Calculated properties

Task: estimate the HSE06 result for TaMoC2 (P-6) (in the TaNbC2 lattice).
Answer: DOS within ~0.4 eV of EF 0.289 states/eV per atom

Q: What does vdW-DF3-opt1 give for Zr4InB2Se (P-6m2) (on the lattice of Zr4InC2Se)?
A: The DOS within ~0.2 eV of EF is 0.519 states/eV per atom.

Q: What does r2SCAN+SOC give for Ga3P2Sb (P-4m2) (in the Al3P2Sb lattice)?
A: The calculated VBM–CBM gap is 0.58 eV.
In experiments on Ga3P2Sb (alloy, F-43m), the band gap is 1.7 eV (film, spectroscopic ellipsometry).

Task: estimate the r²SCAN result for tetragonal barium dioxide (under +2.4% shear between [001] and [110]).
Answer: average distance from each atom to its closest neighbor 1.883 angstrom, minimum first-shell coordination distance d_min of O 1.480 angstrom and longest O–X distance (X = first-shell neighbor) 1.480 angstrom

Q: What does PET-OMat-S (machine-learned potential) give for InAl3BN5 (R3m)?
A: The formation energy per atom is -0.80 eV/atom.

Task: estimate the r²SCAN result for In4NAs2P (P3m1).
Answer: lattice parameter a 4.091 angstrom, unit-cell edge length c 13.45 angstrom, mass density 5.574 g/cm3 and average distance from each atom to its closest neighbor 2.439 angstrom

Task: estimate the vdW-DF result for LiYAuIn (F-43m).
Answer: B0 74 GPa

Task: estimate the MACE-MPA-0 (machine-learned potential) result for YCuW2O8 (P-1).
Answer: mean atomic volume 13.6 Å³/atom
In the lab, YCuW2O8 (P1) shows a volume of 12.59 Å³/atom (diffraction).